DFT results

MnPTe3, Be substituting for P in a sheet, 1 in 6 by DFT (PBE) (remark: doubtful) -> E_vac − E_F 4.50 eV
body-centered cubic Nb(001) surface, 8.2 Å thin film by DFT (PBEsol) -> E_vac − E_F 3.69 eV [expt.: work function = 4.02 eV (bcc, single crystal, (001) face)]
Pd3CuSn4 in P-3m1, (10-10) surface, 7.1 Å film by r2SCAN+D3(BJ)-ATM -> E_vac − E_F 4.23 eV
fcc ScH2(110) surface, 8.4 Å thin film by DFT (LDA) -> E_vac − E_F 2.56 eV
ZrSeTe in P3m1, nanosheet, 4-layer by PBE+D3(BJ) (remark: doubtful) -> E_vac − E_F 4.88 eV
RuNiSi4 in P4/mmm, (101) surface, 9.5 Å film by r2SCAN+rVV10 -> E_vac − E_F 5.18 eV
3R-NbS2, nanosheet, 2-layer by DFT (LDA) -> E_vac − E_F 6.30 eV
Ta2Nb2CN3(11-20) surface in P3m1, 7.5 Å thin film by DFT (PBE) -> E_vac − E_F 4.24 eV
TiTa(010) surface in Cmmm, 18.6 Å thin film by DFT (PBEsol) -> E_vac − E_F 4.12 eV
TaWGe2Si2(100) surface in C2/m, 4.1 Å thin film by DFT (PBEsol) -> E_vac − E_F 4.47 eV
PtSn4(001) surface in Ccce, 9.6 Å thin film by DFT (PBEsol) -> E_vac − E_F 4.37 eV [expt.: PtSn4 (orthorhombic PtSn4, Ccce): work function = 4.7 eV (film, (010) face, photoemission secondary electron cut-off)]
GeSb2Te4 in R3m, nanosheet, 2-layer by rev-vdW-DF2 (remark: doubtful) -> E_vac − E_F 5.30 eV
Ta3Nb2C5(010) surface in Immm, 6.7 Å thin film by DFT (PBE) -> E_vac − E_F 3.66 eV
CoPtSi2, (010)-oriented slab, ca. 12 Å thick, in the ordered crystal's own setting, outermost Pt sites occupied by Ni by DFT (PBEsol) -> E_vac − E_F 4.62 eV
L12 Au3Cu(111) surface, 4.6 Å thin film by DFT (PBE) -> E_vac − E_F 5.22 eV
tetragonal Bi2Pd(100) surface, 8.4 Å thin film by DFT (PBE) -> E_vac − E_F 4.21 eV